MACE-MPA-0 (machine-learned potential) predicts that NbMn$_{4}$Pb in F$\bar{4}$3m has a K$_{0}$ of 160 GPa.

As measured, ZnO (P63mc) has a highest zone-centre phonon of 551.7 cm⁻¹ (single crystal, 10 K, inelastic neutron scattering). r2SCAN predicts that zinc oxide (ZnO) in P3m1 (remark: without LO-TO splitting) has a maximum zone-center phonon frequency (no LO-TO splitting) of 563 cm⁻¹.

HSE06 gives Cd2ScGe in P4/mmm a volume of 20.2 A^3/atom.

PBEsol predicts that Nb$_{6}$VZn in I4/mmm has a lowest optical phonon frequency at Γ (imaginary shown as negative) of 90.76 cm⁻¹.

r2SCAN predicts that KBaHgAs in F$\bar{4}$3m has an electron band mass of 0.20 m0.

B3LYP+SOC predicts that Mg$_{2}$Cd$_{5}$STe$_{6}$ in R3m (+1.2% biaxial strain in the (0001) plane) has a calculated lowest direct bandgap of 1.123 eV, a total energy per atom referenced to zero strain of 2.138 meV/atom and a mean in-plane stress σ$_{∥}$ (positive = tensile) of 0.806 GPa.

PET-OMat-S (machine-learned potential) predicts that CsRb$_{2}$TlCl$_{4}$ in P2/m has a polycrystalline shear modulus in the Voigt-Reuss-Hill approximation of 7.01 GPa, a Young's modulus (Voigt–Reuss–Hill average) of 18.07 GPa, a Voigt-Reuss-Hill Poisson ratio ν$_{VRH}$ of 0.289, a longitudinal wave speed c$_{L}$ in a polycrystal of 2.594 km s⁻¹, a polycrystalline transverse sound velocity of 1.414 km s⁻¹ and a Debye temperature from elastic constants of 139.1 K.

PET-MAD-S 1.6 (machine-learned potential) gives In$_{2}$At$_{3}$ in I4$_{1}$/amd a C11 of 43.93 GPa, a C12 of 18.81 GPa, a C13 of 11.85 GPa, a C33 of 32.28 GPa and a C44 of -2.07 GPa.

MACE-MPA-0 (machine-learned potential) gives RbGaH$_{4}$ in F$\bar{4}$3m a formation enthalpy of -0.27 eV per atom.

r2SCAN gives chalcopyrite silver gallium sulfide in I$\bar{4}$2d (-1.5% biaxial strain in the (001) plane) a perpendicular strain ε$_{⊥}$ along the (001) normal of 2.211 %.

HSE06 predicts that Na$_{5}$LiCl$_{3}$Br$_{3}$ in P1 has a formation enthalpy of -1.78 eV per atom.

HSE06 predicts that LaPtIn3 in I4mm (remark: doubtful: it includes the strain energy of another functional's geometry) has a formation enthalpy of -0.75 eV per atom.